Crystal & Symmetry & System & experiment & Method & Remark & Theoretical VBM–CBM gap [eV] \\
\hline
cinnabar-type CdTe & - & [1$\bar{1}$00] axis strained uniaxially by -0.5% & unstrained CdTe (F-43m): band gap 1.49 eV (300 K) & DD-RSH-CAM & - & 0.99 \\
Cl2 I1 Na1 & C2/c & - & - & DFT-HSE06 & - & 2.78 \\
As2 Ga5 P2 Sb1 & R3m & (10$\bar{1}$0) biaxial strain, ε$_∥$ = +1%, ε$_⊥$ = 0 & - & DFT-r2SCAN & - & 0.00 \\
K5LiO2Po & P4/mmm & - & - & DFT-PBEsol & - & 1.00 \\
Al1 Br4 Cu1 & I$\bar{4}$ & - & Al1 Br4 Cu1 (P-42c): optical gap 4.39 eV (powder, diffuse reflectance onset) & PBEsol0 & - & 4.89 \\
As2 Bi4 Ga3 In3 & Pmm2 & in the unit cell of In$_3$Ga$_3$As$_2$Sb$_4$ & - & DFT-PBEsol & - & 0.00 \\
Au1 Br3 Cl1 K2 & Amm2 & - & - & HSEsol & doubtful: a missing or small moment may come from starting with too little spin, or none & 0.00 \\
Ag2 La1 Pd1 & R3m & - & - & DFT-HSE06 & - & 0.00 \\
cuprite Cu$_2$O & - & under biaxial strain of -1.5% in the (111) plane & unstrained Cu2O (Pn-3m): band gap 2.2 eV (direct) & RS-DDH & - & 1.53 \\
ordered Sc$_{0.75}$Al$_{0.25}$N & Pm$\bar{3}$m & - & - & DFT (LDA) & - & 0.29 \\
Mo2 Ta1 Zr1 & Fm$\bar{3}$m & - & - & M06-SX & - & 0.00 \\
Mg6SeO5 & P31m & - & - & DFT-HSE06 & - & 4.19 \\